First-principles data

Calculations on YNiPt [P63/mmc] with r2SCAN yield a shear modulus G of 37 GPa and an E of 101 GPa. With r2SCAN, we obtain for V2NiSb2 [P-6m2] a formation energy per atom of -0.23 eV/atom. Calculations on LaMnHfO$_{5}$ [P2$_{1}$] with r2SCAN+U yield a formation energy per atom of -3.29 eV/atom. Calculations on Mg30CoAlO32 [P4/mmm] with PBEsol+DMFT at 600 K, paramagnetic yield a maximum instantaneous local moment along a single axis (DMFT) of 1.98 μB, a maximum persistent local magnetic moment along one axis in the paramagnetic state (DMFT) of 1.95 μB and a paramagnetic bandgap E$_{g}$ calculated with DMFT of 3.8 eV. With r2SCAN+U+rVV10, we obtain for TiF$_{3}$ [C2/c] a volume per atom of 12.9 Å³/atom. Experimentally, TiF3 (R-3c) has a volume of 14.53 Å³/atom (diffraction). With HSE06, we obtain for LaMoN$_{3}$ [Cm] a calculated smallest direct band-gap energy E$_{g}$,dir of 1.83 eV. Calculations on a (11-20) slab of SrYMgZr$_{2}$N$_{5}$ [R3m] with r2SCAN yield a surface energy of 1.92 J/m2. With r2SCAN+rVV10, we obtain for Zn2ZrS4 [P4122] a net magnetization of 0.00 μB/atom.